Computed values

Task: estimate the DFT (r2SCAN) result for YSc2Ge in P21/m.
Answer: density 4.28 g/cm³, energy above competing phases 108 meV/atom, cohesive energy 4.55 eV/atom and states at Fermi level 0.57 per eV per atom

Q: What does r²SCAN+rVV10 give for In2BaSb2 in R-3m, no. 166?
A: The volume is 35.3 Å³ per atom.

Q: What does DFT (r2SCAN) give for NiAcO3 in Pm-3m, no. 221?
A: The calculated band gap is 0.00 eV.

Q: What does r²SCAN+U give for La2SrGeO6 in P21/c, no. 14 (without spin polarization)?
A: The density is 6.40 g/cm³.

Task: estimate the r²SCAN+U+rVV10 result for hexagonal InFeO3 in P63/mmc, no. 194.
Answer: gain of the lowest order found, collinear or not, over the try's own 12.4 meV per magnetic atom, gain of a non-collinear order with the crystal held 16.4 meV per magnetic atom, angle between the nearest spins that lie on no one line 120 °, gain of a non-collinear order over the lowest collinear one 12.4 meV per magnetic atom, gain of a non-coplanar order over the lowest flat or collinear one 0.0 meV per magnetic atom and lead of the lowest order, collinear or not, over parallel spins 207 meV per magnetic atom

Q: What does DFT (r2SCAN) give for Be6SiC4 in P-4m2, no. 115?
A: The magnetic moment is 0.00 μB per atom.

Q: What does r²SCAN+DMFT at 600 K with a fixed double counting give for SnMn6Nb2Ti3 in P-3m1, no. 164 (double counting: fixed, bands: r2scan, kelvin: 600)?
A: The magnetic ions' share of the states at the poorer edge of the gap by DMFT, taken as 0 if there is no gap or a wide band sets it is 0.00 %.

Q: What does r²SCANh give for W2O5I2 in C2/c?
A: The formation energy is -1.73 eV per atom.

Task: estimate the DFT (r2SCAN) result for KBa2RuNb2O9 in P63/mmc.
Answer: volume 13.4 Å³ per atom

Q: What does DFT (r2SCAN) give for AgPt4Mn in P4/mmm, no. 123?
A: The formation energy is -0.33 eV per atom.

Q: What does DFT (r2SCAN) give for SrGePN3 in Pna21, no. 33?
A: The volume is 13.6 Å³ per atom.

Q: What does a photovoltaic cell's simulation (drift-diffusion, with HSE06's gap and AMSET on r²SCAN's bands) give for Te2Se in P63mc, no. 186?
A: The cell efficiency under the laser at 520 nm is 2.6 %, the fill factor under the laser at 520 nm is 46 %, the short-circuit current per watt under the laser at 520 nm is 419 mA/W and the open-circuit voltage under the laser at 520 nm is 0.14 V.

Q: What does DFT (r2SCAN) give for Mg2Cu2O3 in Cmm2, no. 35?
A: The volume is 10.0 Å³ per atom.

Task: estimate the DFT (r2SCAN) result for NaV2O4 in Pnma.
Answer: shear modulus 87 GPa and Young's modulus 223 GPa

Task: estimate the DFT (r2SCAN) result for TiHf3N5 in C2/m, no. 12.
Answer: formation energy -1.86 eV per atom

Q: What does r²SCAN+U give for V2MoO5 in Cc?
A: The density is 5.27 g/cm³.

Task: estimate the r²SCAN+rVV10 result for ZrPd2BiS6 in Pm, no. 6.
Answer: formation energy -0.79 eV per atom

Task: estimate the r²SCAN+U result for W3NbO8 in Pmmm, no. 47 (remark: the magnetic order is undecided).
Answer: magnetic moment 0.58 μB per atom

Task: estimate the DFT (r2SCAN) result for FeScAsTe in P3m1, no. 156.
Answer: lead of the lowest order, collinear or not, over parallel spins 129 meV per magnetic atom

Q: What does vdW-DF3-opt2 give for beta-SnSe in Cmcm?
A: The magnetic moment is 0.00 μB per atom.

Task: estimate the r²SCANh result for MoLi3N3 in Cc, no. 9.
Answer: volume 11.6 Å³ per atom

Q: What does r²SCAN+rVV10 give for ZnGaSe2 in Pnnm?
A: The calculated least direct gap is 1.77 eV.

Task: estimate the r²SCAN+U result for NiFeO5P in Pnma, no. 62.
Answer: volume 10.8 Å³ per atom
Experiment gives it a volume of 10.75 Å³/atom (diffraction).

Q: What does r²SCAN+rVV10 give for Rb2LiSc3S6 in R3m?
A: The formation energy is -2.00 eV per atom.